Calculated properties

Formula & Symmetry & System & Method & Result & observed \\
\hline
ordered In$_{0.75}$Sc$_{0.25}$N & No. 160 & - & PBE & calculated direct band gap 0.507 eV & - \\
CsBr$_2$F & No. 123 & - & WC & calculated direct band gap 1.600 eV & - \\
AgCrZrTe4 & P2/m & - & r2SCAN & largest local spin magnetic moment μ$_{spin}$ 3.303 μ_B & - \\
hcp Cu & P63/mmc & +1% biaxial strain in the (0001) plane & PBE & V/N 12.0 Å3/atom & unstrained Cu (Fm-3m): volume = 11.81 Å³/atom (diffraction) \\
cubic strontium zirconate & No. 221 & under an applied pressure of 1.5 GPa & PET-MAD-S 1.6 (machine-learned potential) & V/N 14.1 Å3/atom & SrZrO3 (Pnma) at ambient pressure: volume = 13.79 Å³/atom (diffraction) \\
NbBiZn$_2$N$_4$ & No. 6 & - & PET-OMAD-S (machine-learned potential) & bulk modulus B$_0$ 131 GPa & - \\
TeO$_3$ (tellurium trioxide) & No. 167 & - & HSE06@PBE & calculated energy band gap 2.39 eV & band gap = 3.25 eV (VF3-type rhombohedral (phase I, beta-TeO3), powder) \\
SnTiPb$_2$O$_6$ & No. 225 & +2% strain applied along the [110] axis & BLYP & E$_{strain}$ 1.742 meV atom⁻¹; σ$_{uniaxial}$ (tensile > 0) 2.321 GPa & - \\